DFT results

DFT-LDA predicts that Pd7Pb [Fm-3m] (cell parameters taken from Ag7Pb) has a Hill-averaged Poisson ratio of 0.379, a polycrystalline longitudinal elastic wave velocity vl of 3.216 km/s, a polycrystalline transverse sound velocity of 1.420 km/s and a Debye temperature ΘD from the average sound velocity of 184.9 K.
HSE06 hybrid DFT gives CsKMgPb [Ama2] a calculated direct band gap of 0.441 eV.
SCAN predicts that BaTiAs2O8 [C2/m] has an energy at which optical absorption first reaches 10 per micrometre of 3.945 eV, a R(589 nm) of 10.78 %, a 589 nm refractive index of 1.977, an extinction coefficient κ (λ = 589 nm) of 0.000, a 193 nm refractive index of 2.171 and an extinction coefficient κ (λ = 193 nm) of 0.737.
r2SCAN meta-GGA gives Sc2MnCuGa4 [Amm2] an electronic density of states near the Fermi level (within about 0.2 eV) of 0.469 states/eV per atom, a spin polarization near the Fermi level of -47.24 % and a largest atomic spin magnetic moment of 3.087 μ_B.
PET-OMat-S (machine-learned potential) gives ZrSnS4 [P-4m2] a mean atomic volume of 24.2 A^3/atom.
AM05 gives Pb2MoO5 [I4mm] a formation energy of -1.58 eV atom⁻¹. Measurements on Pb2MoO5 (C2/m) find a formation enthalpy of -1274 kJ/mol (298.15 K, solution calorimetry).
DFT (PBEsol) gives UCuSn [P6_3/mmc] a net spin moment of 0.84 μB/atom.
DFT-LDA gives Ti3Co5Al4 [Pmm2] (remark: doubtful: it includes the strain energy of another functional's geometry) a formation energy of -0.48 eV atom⁻¹.
rev-vdW-DF2 gives TiMoSnS6 [R3] a mean atomic volume of 20.5 A^3/atom.
HSE06 hybrid DFT predicts that AuAlTiSe4 [I-4] has an energy at which optical absorption first reaches 10 per micrometre of 2.250 eV, a R(589 nm) of 32.16 %, a 589 nm refractive index of 3.618, an extinction coefficient κ (λ = 589 nm) of 0.094, a 193 nm refractive index of 2.005 and an extinction coefficient κ (λ = 193 nm) of 1.292.
r2SCAN-L predicts that KCs3I4 [Cmmm] has a formation energy of -1.80 eV atom⁻¹.
DFT (PBEsol) gives MnCo5Zn6 [Cmmm] an electronic density of states near the Fermi level (within about 0.4 eV) of 0.965 states/eV per atom, a spin polarization near the Fermi level of -49.78 % and a largest atomic spin magnetic moment of 3.162 μ_B.
HSE06 hybrid DFT gives ferberite (FeWO4) [P2/c] (+0.75% biaxial strain in the (001) plane) a net spin moment of 0.67 μB/atom.
r2SCAN meta-GGA gives MgPb3S2SeTe [I4mm] (-0.8% uniaxial strain parallel to [110]) a median optical transition energy of 3.295 eV, an E_strained − E_unstrained of 0.350 meV/atom and a σ (uniaxial, tension positive) of -0.479 GPa.
PET-OMat-S (machine-learned potential) gives DyPd5Ge2 [Immm] an incompressibility of 132 GPa.
MACE-MPA-0 (machine-learned potential) predicts that KCuBi2O2Se2 [P-4m2] has a lowest Γ-point phonon frequency excluding acoustic modes (imaginary reported as negative) of -119.0 cm-1.